MnN (I4/mmm): theory against experiment

Lattice constant a: calculated: DFT-PBEsol 2.903 Å | experiment: 2.994 Å (synchrotron powder X-ray diffraction)
Lattice constant c: calculated: DFT-PBEsol 4.039 Å | experiment: 4.175 Å (synchrotron powder X-ray diffraction)